Simulation summary

Task: estimate the r²SCAN+rVV10 result for BaIn3Sn2 in C2/m.
Answer: V/N 30.4 A^3/atom

Task: estimate the DFT (r2SCAN) result for Rh6Sn3B2Bi2 in P-62m.
Answer: V/N 16.9 A^3/atom

Task: estimate the HSEsol result for DyAgTe2 in P-42_1m.
Answer: V/N 28.5 A^3/atom

Task: estimate the DFT (r2SCAN) result for Cs2HfTe3 in Cmcm.
Answer: V/N 45.6 A^3/atom

Task: estimate the DFT (r2SCAN) result for baddeleyite-type ScOF.
Answer: V/N 11.4 A^3/atom
Experimentally, ScOF (P21/c) has a volume of 11.46 Å³/atom (diffraction).

Q: What does hybrid DFT (HSE06) give for Zn4TeSe3 in R3m?
A: The V/N is 24.6 A^3/atom.

Task: estimate the r²SCAN+U result for Ba2SrY2Cu2PtO10 in C2/m.
Answer: V/N 14.0 A^3/atom

Q: What does DFT (r2SCAN) give for CaIn5O8 in F-43m?
A: The V/N is 14.2 A^3/atom.